Computed values

## Ta4CP (space group C2/m)
GGA-PBEsol results
density of states within about 0.2 eV of the Fermi energy: 0.407 states/eV per atom
shear modulus (VRH average): 109.4 GPa
E_VRH: 281.9 GPa
Voigt-Reuss-Hill Poisson ratio ν_VRH: 0.288
longitudinal sound velocity vl (polycrystalline): 5.142 km s⁻¹
isotropic aggregate VS: 2.806 km s⁻¹

## fluorite titanium(IV) oxide (space group Fm-3m)
GGA-PBEsol results
remark: without LO-TO splitting
ω_max(Γ): 578 1/cm
observed: TiO2 (rutile, P42/mnm): highest zone-centre phonon = 826 cm⁻¹ (B2g, highest Raman-active mode)

## Cs2ZnGeTe4 (space group I-42m)
r2SCAN meta-GGA results
electron effective mass m*: 0.46 m_e

## PdCuZn2 (space group P4/mmm)
r2SCAN meta-GGA results
calculated density: 9.438 g/cc
avg. NN distance rNN: 2.561 angstrom
unit-cell parameter a: 2.996 angstrom
lattice parameter c: 5.895 angstrom
average distance from the Pd site to its 14 nearest neighbors: 2.775 angstrom

## InGa2Al3Sb6 (space group P3m1), 1 GPa
r2SCAN meta-GGA results
volume per atom: 29.6 Å³ per atom

## Pd3O8 (space group R-3)
GGA-PBEsol results
volume per atom: 10.9 Å³ per atom

## HfTi2S6 (space group P-31m), (0001) biaxial strain, ε = -1%
rVV10 results
volume per atom: 20.3 Å³ per atom

## Hg3MgSe2Te2 (space group R3m)
r2SCAN meta-GGA results
remark: without LO-TO splitting
ω_max(Γ): 244 1/cm

## Mg2Ge (space group P-62m)
GGA-PBEsol results
frequency of the lowest Γ-point optical mode (negative values denote imaginary frequencies): 68.60 1/cm

## magnesium metasilicate (MgSiO3) (space group R32), 4 GPa
DD-RSH-CAM results
calculated direct band gap: 9.648 eV
observed: MgSiO3 (enstatite, Pbca) at ambient pressure: band gap = 8.8 eV (300 K, normal-incidence specular reflectance)

## SrMg2O3 (space group Immm)
MN15-L results
calculated direct band gap: 4.006 eV

## Mg2RuGa3 (space group R-3m), (0001) biaxial strain, ε = -3%
HSE06 hybrid DFT results
calculated electronic band gap: 0.00 eV

## SiGe (space group Pmma)
r2SCAN meta-GGA results
unit-cell parameter a: 3.921 angstrom
b: 3.926 angstrom
lattice parameter c: 5.544 angstrom
calculated density: 3.920 g/cc
avg. NN distance rNN: 2.385 angstrom
minimum distance from Si to its nearest neighbors: 2.368 angstrom

## 1T-TiSe2 (space group P-3m1), +2.4% uniaxial strain along [1-100], other dimensions held
rVV10 results
density of states within about 0.2 eV of the Fermi energy: 0.338 states/eV per atom
average Fermi velocity: 2.999 10⁵ m/s
total energy per atom referenced to zero strain: 4.324 meV atom⁻¹
uniaxial tensile stress (negative in compression): 2.512 GPa

## In3AlAs4 (space group P3m1), (0001) biaxial strain, ε = -0.75%
HSE06 hybrid DFT results
lattice strain Δd/d0 of the (0001) planes: 0.381 %

## Ti4TaV3Mn2 (space group Amm2), +1% uniaxial strain along [100]
r2SCAN meta-GGA results
density of states within about 0.2 eV of the Fermi energy: 1.251 states/eV per atom
total energy per atom referenced to zero strain: 0.758 meV atom⁻¹
uniaxial tensile stress (negative in compression): 1.616 GPa

## Ru2Pt3 (space group R-3m), (0001) biaxial strain, ε = +2.4%
r2SCAN meta-GGA results
density of states within about 0.2 eV of the Fermi energy: 1.119 states/eV per atom
total energy per atom referenced to zero strain: 28.77 meV atom⁻¹
mean in-plane stress σ∥ (positive = tensile): 12.19 GPa

## MnInSn (space group Pmmm)
HSE06 hybrid DFT results
calculated electronic band gap: 0.00 eV

## KInS (space group P21/m), +1% biaxial strain in the (001) plane
r2SCAN meta-GGA results
remark: without LO-TO splitting
ω_max(Γ): 223 1/cm

## VFeO3 (space group R3)
GGA-PBEsol results
remark: doubtful
lattice parameter c: 13.73 angstrom

## Fr2AgGaF6 (space group Fm-3m), (111) biaxial strain, ε = -0.75%
HSE06 hybrid DFT results
calculated direct band gap: 4.832 eV
total energy per atom referenced to zero strain: 0.439 meV atom⁻¹
mean in-plane stress σ∥ (positive = tensile): -0.515 GPa

## MnOsAl (space group P4/nmm), -1% uniaxial strain along [100]
HLE17 results
density of states within about 0.2 eV of the Fermi energy: 0.986 states/eV per atom

## zinc-blende aluminium antimonide, (111) biaxial strain, ε = -2%
PBEsol+SOC results
total energy per atom referenced to zero strain: 8.817 meV atom⁻¹
mean in-plane stress σ∥ (positive = tensile): -2.436 GPa

## CaYZn (space group I4mm)
HSE06 hybrid DFT results
calculated electronic band gap: 0.00 eV

## CdZnTe2 (space group P-4m2)
EV93 results
calculated electronic band gap: 1.38 eV

## nickel monogermanide (NiGe) (space group P63/mmc), lattice fixed to that of NiSn
r2SCAN meta-GGA results
density of states within about 0.2 eV of the Fermi energy: 0.577 states/eV per atom
average Fermi velocity: 6.365 10⁵ m/s
maximum local spin moment: 0.000 Bohr magnetons

## CaMg2Sb2 (space group P-3m1)
GGA-PBEsol results
volume per atom: 27.9 Å³ per atom
observed: volume = 28.51 Å³/atom (diffraction)

## CoPt7 (space group Fm-3m)
r2SCAN meta-GGA results
volume per atom: 14.9 Å³ per atom

## LaSc2NO2 (space group P-3m1)
r2SCAN meta-GGA results
unit-cell parameter a: 3.237 angstrom
lattice parameter c: 8.533 angstrom
calculated density: 5.895 g/cc
avg. NN distance rNN: 2.275 angstrom

## ScMo2Al4 (space group I4/mmm)
SevenNet-0 (machine-learned potential) results
volume per atom: 16.8 Å³ per atom

## MgTl2SiTe4 (space group I-42m)
HSE06 hybrid DFT results
calculated direct band gap: 1.156 eV

## Li3Zn (space group P4/mmm)
HSE06 hybrid DFT results
remark: doubtful: it relaxed to a cell whose proportions differ from the given one's by over 8%
volume per atom: 17.5 Å³ per atom